First-principles data

chromium vanadate (space group Cmmm, No. 65) / PET-OMat-S (machine-learned potential) / volume: 10.2 Å3/atom; vs experiment: CrVO4 (Cmcm): volume = 11.38 Å³/atom (diffraction)